Simulation summary

Crystal	Symmetry	System	Method	Remark	Result	expt.
K2NiF4-type barium orthostannate	-	+2% uniaxial strain along [110]	SCAN	-	strong-absorption edge at α = 10 × 10⁴ cm⁻¹ 4.484 eV; power reflection coefficient at 589 nm 11.91 %; refractive index at a wavelength of 589 nm 2.054; extinction coefficient at 589 nm 0.000; refractive index at a wavelength of 193 nm 2.464; extinction coefficient at 193 nm 0.884	-
triclinic Pb2Sn4Zn2SeS7	P1	-	DFT-r2SCAN	-	electron effective mass m* 0.32 m₀	-
orthorhombic InCuPbS3	Ama2	-	DFT-r2SCAN	-	formation energy -0.56 eV per atom	-
Ru2Ni6Si3Ge	Pm	+0.5% biaxial strain in the (100) plane	DFT-r2SCAN	-	maximum first-shell Si–neighbour separation r_max 2.571 Å; lattice strain perpendicular to the (100) planes -0.636 %	-
Sc5HfAg4	P4/mmm	-	DFT-PBEsol	-	elastic stiffness coefficient c33 116.2 GPa; elastic stiffness coefficient c44 52.44 GPa; Poisson's ratio (Hill) 0.315; longitudinal sound velocity vl (polycrystalline) 4.459 km/s; polycrystalline shear wave velocity 2.317 km/s; Debye temperature ΘD from the average sound velocity 284.9 K	-
GeSe2	Fdd2	-	DFT-PBEsol	-	calculated direct band gap 1.465 eV	GeSe2 (P21/c): band gap = 2.5 eV (crystalline)
orthorhombic Cs2Au2HfSe4	C222	on the lattice of Cs2Ag2HfSe4	DFT-r2SCAN	-	polycrystalline shear wave velocity 1.419 km/s; Debye temperature ΘD from the average sound velocity 147.5 K	-
BaZr4O9	Pmmn	-	rigid-ion Morse (force field)	-	atomic volume 15.6 Å3/atom	-
rhombohedral Al6N5As	R3	+1% biaxial strain in the (0001) plane	DFT-HSE06	-	unit cell dimension a 5.686 Å; unit-cell parameter c 15.57 Å; volumetric mass density 3.506 g/cm³; average nearest-neighbor distance ⟨dNN⟩ 1.950 Å; shortest bond length from As to its first coordination sphere 2.287 Å; maximum first-shell As–neighbour separation r_max 2.303 Å	-
tetragonal Fe3Ni5	P4/mmm	-	PET-OMat-S (machine-learned potential)	-	frequency of the lowest Γ-point optical mode (negative values denote imaginary frequencies) 84.80 1/cm	-
hexagonal CrAl5	P-62m	-	DFT-HSE06	-	largest local magnetic moment (spin contribution) 3.227 μ_B	-
orthorhombic perovskite zinc metagermanate	-	-	N12-SX	-	calculated direct band gap 4.099 eV; median optical transition energy E_med 12.02 eV	-
MgPbSSe	P-6m2	-	DFT-PBEsol	doubtful	static dielectric constant κ 34.9	-
orthorhombic tantalum(V) oxide (Ta2O5)	Pbam	-	HSE06@PBE	-	calculated direct band gap 4.862 eV	Ta2O5 (Amm2): band gap = 4.0 eV (powder, diffuse reflectance)
trigonal Hg2MgSeTe2	P3m1	on the lattice of Hg2CdSeTe2	DFT-r2SCAN	-	G_Hill 14.65 GPa; Hill Young's modulus EH 38.83 GPa; elastic stiffness coefficient c11 62.81 GPa; elastic stiffness coefficient c12 28.67 GPa; elastic stiffness coefficient c13 22.02 GPa; elastic stiffness coefficient c33 63.13 GPa	-
NbMo2S3Se3	P3m1	-	SCAN	doubtful: it includes the strain energy of another functional's geometry	formation energy -0.87 eV per atom	-
hexagonal MnNi6Hg	P-6m2	-	DFT-PBEsol	-	formation energy 0.09 eV per atom	-
monoclinic C4H9N7	P21/m	at 2 GPa	HSE06+D3(BJ)	-	calculated direct band gap 6.412 eV; hole eff. mass (directional harmonic avg.) 4.461 m₀	-
ZrGaNi6	P4/mmm	-	MACE-MPA-0 (machine-learned potential)	-	atomic volume 12.5 Å3/atom	-
BaYAgTe3	Cmcm	-	DFT-PBEsol	-	formation energy -1.27 eV per atom	-
cubic sodium selenoantimonate	I-43m	at 4.5 GPa	HSE06@PBE	-	calculated E_gap 1.57 eV	-
NbCoGe	Pnma	-	DFT-r2SCAN	-	atomic volume 13.9 Å3/atom	-
CaCO3	Pmmn	on the lattice of SrCO3	HSE06+BSE	-	exciton binding energy (lowest direct state) 1.845 eV; excitation energy of the lowest-lying bright excitonic state 5.497 eV; BSE refractive index at 589 nm 1.796	unstrained CaCO3 (calcite): refractive index = 1.658 (at 589 nm, one index of a birefringent crystal)
tetragonal Ca2HfS2Se2	I4/mmm	-	DFT-HSE06	-	calculated direct band gap 1.127 eV	-
trigonal ZrTiSe2Te2	P-3m1	-	rev-vdW-DF2	-	formation energy -0.98 eV per atom	-
tetragonal Tl2MnF5	P4/mmm	-	rSCAN	-	largest local magnetic moment (spin contribution) 3.722 μ_B	-
hexagonal ZrAgZn	P-62m	+1.2% shear strain between [0001] and [1-100]	BEEF-vdW	-	D(E) averaged from about 0.2 eV below to about 0.2 eV above EF 0.856 states/eV per atom; strain-induced change in total energy 0.271 meV atom⁻¹; shear stress 0.409 GPa	-
monoclinic V2TaC2	C2/c	on the lattice of Zr2TaC2	AM05	-	total magnetic moment per atom 0.13 Bohr magnetons per atom	-
MgCo2Pb	P4/mmm	-	mBEEF	-	atomic volume 14.5 Å3/atom	-
tetragonal xenon difluoride (XeF2)	I4/mmm	+1.5% uniaxial strain along [001], other dimensions held	HSE06+D3	-	calculated direct band gap 4.839 eV; hole eff. mass (directional harmonic avg.) 1.852 m₀	-
cubic tungstic oxide (WO3)	Pm-3m	at 5 GPa	DFT-r2SCAN	doubtful	electron effective mass m* 0.26 m₀	WO3 (P21/c) at ambient pressure: electron mass = 0.9 m_e (298 K, approximate value)
cubic Zr3As4	I-43d	-2.4% uniaxial strain along [001]	rSCAN	-	D(E) averaged from about 0.4 eV below to about 0.4 eV above EF 0.220 states/eV per atom	-